Simulation summary

antifluorite dipotassium selenide
functional: DFT-PBEsol
remark: doubtful
m_h* (harmonic average over directions): 8.486 m0

HfNb₃ (P6̄m2, hexagonal)
functional: PET-OMAD-S (machine-learned potential)
average volume per atom: 18.8 Å^3/atom

InAuO (Cmme, orthorhombic)
functional: rSCAN
DOS within ~0.4 eV of E_F: 0.113 states/eV per atom

CdZnS2 (P-4m2)
functional: WC
calculated band-gap energy: 1.44 eV

CaGaSiH (P3m1)
functional: DFT (LDA)
lowest Γ-point phonon frequency excluding acoustic modes (imaginary reported as negative): 168.2 1/cm

fluorite-type Al₂Cu (Fm3̄m, cubic), at 20 GPa
functional: DFT-PBE
remark: without LO-TO splitting
highest phonon wavenumber at q = 0 (without LO–TO splitting): 360 1/cm

α-tungsten silicide, uniaxial strain ε = -2% along [100]
functional: MACE-MPA-0 (machine-learned potential)
lowest Γ-point phonon frequency excluding acoustic modes (imaginary reported as negative): 247.5 1/cm

ScInN2 (P4/mmm)
functional: DFT-PBE
C33: 275.7 GPa
C44: 125.7 GPa

Ba₂OFCl (Cmme, orthorhombic)
functional: HSE06@PBE
calculated min. direct gap: 4.592 eV

Ga₄PAs₃ (Pc, monoclinic), (010) plane strained biaxially by +1%
functional: DFT (r2SCAN)
calculated band-gap energy: 1.15 eV
measured: Ga4PAs3 (alloy, F-43m): band gap 1.72 eV (film, photoluminescence)

GaAlSb₂ (R3m, rhombohedral)
functional: DFT-PBE
Debye temperature (elastic): 263.5 K

Zr₃V₂MnB₆ (Immm, orthorhombic)
functional: DFT-PBE
unit-cell edge length a: 5.044 Å
b: 6.547 Å
cell length c: 17.31 Å

NiCu (P6̄m2, hexagonal), (0001) plane strained biaxially by -2%
functional: PET-OMat-S (machine-learned potential)
energy difference ΔE with respect to the unstrained lattice: 11.20 meV atom⁻¹
average in-plane stress (tensile positive): -8.372 GPa

gray As (R-3m)
functional: PET-OMAD-S (machine-learned potential)
average volume per atom: 20.7 Å^3/atom
measured: volume 21.53 Å³/atom (diffraction)

CoAg (P6̄m2, hexagonal)
functional: DFT-PBEsol
unit-cell edge length a: 2.669 Å
cell length c: 4.470 Å
crystallographic density D_x: 10.05 g/cc
mean nearest-neighbour distance: 2.669 Å

VHfSSe3 (P3m1), spins ferromagnetic
functional: vdW-DF-cx
remark: doubtful: it includes the strain energy of another functional's geometry
ΔE_f: -1.12 eV per atom

FeCo₂NiB₂ (Cm, monoclinic), [010]–[100] shear strain: +1.2%
functional: DFT-PBEsol
magnetic moment per atom: 0.61 μ_B/atom

LaLuF₆ (P2/m, monoclinic)
functional: DFT-PBE
bulk elastic modulus: 67 GPa

LaPd₂ (P6/mmm, hexagonal), +2% biaxial strain parallel to (0001), zero out-of-plane strain
functional: DFT-PBE
calculated band-gap energy: 0.00 eV

SrPbSnTiO₆ (I4̄, tetragonal)
functional: DFT-PBE
electron band mass: 0.65 m0

InBi5 (P-62m)
functional: DFT-PBEsol
unit-cell edge length a: 6.020 Å
cell length c: 5.648 Å
crystallographic density D_x: 10.86 g/cc
mean nearest-neighbour distance: 3.361 Å

3R-gallium monoselenide
functional: DFT (LDA)
m_h* (harmonic average over directions): 0.182 m0
measured: GaSe (phase not stated): hole mass 0.5 m_e (density-of-states, approximate value, p-type, Hall constant)

ScB4N5 (R3m)
functional: SevenNet-0 (machine-learned potential)
average volume per atom: 7.1 Å^3/atom

FePdPt₂ (P4/mmm, tetragonal)
functional: LDA (VWN)
remark: not the ground state
calculated band-gap energy: 0.00 eV